Computed values

We ran HSEsol on BaH2 (Pnma) and found that its lattice constant a is 6.697 Å, its lattice constant b is 4.107 Å and its lattice constant c is 7.750 Å. As measured, it has a = 6.792, b = 4.168, c = 7.858 Å (diffraction, on the paper's own axes). When orthorhombic K3SbS4 is calculated with SCAN, the lattice constant a is 10.657 Å, the lattice constant b is 11.351 Å and the lattice constant c is 7.677 Å. Experiment gives it a = 10.731, b = 11.279, c = 7.709 Å (powder, 295 K, synchrotron X-ray diffraction, on the paper's own axes). We ran r²SCANh on LiF and found that its lattice constant a is 3.977 Å. As measured, LiF (Fm-3m) has a = 4.026 Å. We ran revPBE on PbO (P4/nmm) (remark: it relaxed far from the starting structure) and found that its lattice constant a is 4.098 Å and its lattice constant c is 8.657 Å. In experiments on PbO (P4/nmm), a = 3.96, c = 5 Å (red, PH4I type (B10)). We ran r²SCANh on SiI4 (Pa-3) and found that its lattice constant a is 12.313 Å. Measurements on SiI4 (Pa-3) find a = 12.01 Å (cubic). We ran LAK on 3R-ZrCl2 (R3m) and found that its lattice constant a is 3.445 Å and its lattice constant c is 19.692 Å. Experimentally, it has a = 3.382, c = 19.38 Å (diffraction). When Sn2LiAs2 (R-3m) is calculated with vdW-DF3-opt2, the lattice constant a is 4.016 Å and the lattice constant c is 25.261 Å. When GaDy4SbS9 (Aea2) is calculated with DFT-PBEsol, the lattice constant a is 13.341 Å, the lattice constant b is 13.605 Å and the lattice constant c is 13.904 Å. Experimentally, it has a = 13.476, b = 13.81, c = 14.011 Å (293 K, diffraction, on the paper's own axes). We ran DFT-HSE06 on BiNaCs2Cl6 (Fm-3m) and found that its lattice constant a is 10.982 Å. In experiments on it, a = 10.843 Å (298 K, diffraction). When AuI (P42/ncm) is calculated with r²SCAN0, the lattice constant a is 4.568 Å and the lattice constant c is 13.809 Å. As measured, it has a = 4.35, c = 13.73 Å (tetragonal, powder). We ran PBE0 on Cd6Yb (I23) and found that its lattice constant a is 15.762 Å. Experimentally, Cd6Yb (I23) has a = 15.638 Å (diffraction). When chalcopyrite CuInS2 (I-42d) is calculated with BEEF-vdW, the lattice constant a is 5.620 Å and the lattice constant c is 11.319 Å. Experimentally, CuInS2 (I-42d) has a = 5.523 Å (chalcopyrite).